Calculated properties

rhombohedral Cd3Hg2S4Se [R3m]
functional: r2SCAN
remark: without LO-TO splitting
ω_max(Γ): 288 cm-1

tetragonal ZrV [P4/nmm]
functional: PBEsol
D(E) averaged from about 0.2 eV below to about 0.2 eV above EF: 1.158 states/eV per atom
average Fermi velocity: 2.922 10⁵ m/s
ħω_p (directional average): 4.457 eV
ab-plane unscreened plasma frequency: 4.833 eV
unscreened plasma frequency along c: 3.588 eV
⟨ρλ⟩ (orientational average): 9.174 10⁻¹⁶ Ω m²

cubic BaLu2S4 [Fd-3m]
functional: r2SCAN+D3(BJ)-ATM
formation energy per atom: -2.36 eV atom⁻¹

monoclinic Cu2HgPbSSe3 [Cm]
functional: PBEsol
cell volume per atom: 24.1 Å^3/atom

orthorhombic Pb2GeSSe2 [Imm2]
functional: LDA
computed Eg (direct): 0.257 eV

orthorhombic Y2ScGaN4 [Pmmm]
functional: vdW-DF3-opt2
remark: without LO-TO splitting
ω_max(Γ): 623 cm-1

orthorhombic Ga3BAs2Sb2 [Pmm2]
functional: r2SCAN
remark: without LO-TO splitting
ω_max(Γ): 526 cm-1

monoclinic CrGaNb2O8 [C2/m]
functional: HSE06
mean Nb–neighbor distance (4 nearest neighbors): 1.848 Å

Sn2PtSe5S [Cm]
functional: r2SCAN+rVV10
computed bandgap energy: 1.16 eV

monoclinic Y3BiS4Se2 [Pm]
functional: HSE06+D3(BJ)
cell volume per atom: 25.3 Å^3/atom

monoclinic HfZrPtTe6 [Cm]
functional: r2SCAN+rVV10
avg. NN distance at the Te site (3 neighbors): 2.841 Å

hexagonal titanium ditelluride (TiTe2) [P63mc], (0001)-plane biaxial strain: +4.5%, cell clamped out of plane
functional: r2SCAN+D3(BJ)
average nearest-neighbour interatomic distance: 2.799 Å
shortest center-to-vertex distance in the Te coordination polyhedron: 2.796 Å
longest Te bond length in the first coordination shell: 2.804 Å

rhombohedral GaAlO3 [R32]
functional: MS1
computed bandgap energy: 4.59 eV
measured: GaAlO3 (alloy, R-3c): band gap = 6.45 eV (film, XPS energy-loss onset)

orthorhombic Sr8Sb3As [Amm2]
functional: MACE-MPA-0 (machine-learned potential)
vt (polycrystal): 2.039 km/s
θD from elastic constants: 202.3 K

rhombohedral scandium iodide (ScI3) [R-3], -1.5% (0001) biaxial strain
functional: HSE06+D3
computed Eg (direct): 3.317 eV
elastic strain energy: 2.286 meV/atom
avg. in-plane stress (+ = tension): -0.593 GPa

trigonal GaAl2P2As [P3m1], +0.75% (0001) biaxial strain
functional: PBEsol on HSE06 bands with spin–orbit coupling
orientation-averaged electron mobility at room temperature: 386.9 cm²/(V s)
average electron mobility in the strained plane at room temperature: 404.4 cm²/(V s)
mobility of electrons along the normal to the strained plane at room temperature: 351.7 cm²/(V s)
isotropically averaged hole mobility (T = 300 K): 166.6 cm²/(V s)
⟨μh⟩ in the strained plane (300 K): 214.1 cm²/(V s)
μh (300 K, perpendicular to the strained plane): 71.45 cm²/(V s)